At the PBEsol level, Ta3ZrC4 (R-3m) shows a DOS within ~0.2 eV of E_F of 0.282 states/eV per atom.
At the vdW-DF-cx level, ZrBe5 (P6/mmm) shows a volume per atom of 10.4 Å3/atom.
According to SCAN, Mo2InCsO8 (P-3m1) has a calculated bandgap of 4.62 eV.
When unstrained SnZnCu2S4 (I-4) is measured, the volume is 20.02 Å³/atom (293 K, diffraction). At the MACE-MPA-0+D3(BJ) (machine-learned potential) level, stannite-type SnZnCu2S4 (under uniaxial strain of -1.6% in the [001] direction) shows a volume per atom of 19.5 Å3/atom.
At the PET-MAD-S 1.6 (machine-learned potential) level, W5GeSi2 (Ima2) shows a lowest zone-center optical phonon frequency (negative if imaginary) of 96.14 cm⁻¹.
At the PBEsol level, Al4AsSb3 (Cm) (+1.5% (010) biaxial strain) shows a volume per atom of 28.2 Å3/atom.
According to r2SCAN+D4, GaAgO2 (P4/mmm) (remark: doubtful) has a DOS within ~0.2 eV of E_F of 0.148 states/eV per atom.
At the LDA level, spinel VMg2O4 (ferromagnetic) shows a magnetic moment of 0.14 Bohr magnetons per atom.